alpha-Al by DFT-PBE -> ρ_0λ averaged over transport directions 5.033 10⁻¹⁶ Ω m² [lab value: product of resistivity and mean free path = 7.6 10⁻¹⁶ Ω m² (single crystal, by Fuchs' model, residual resistivity against thickness)]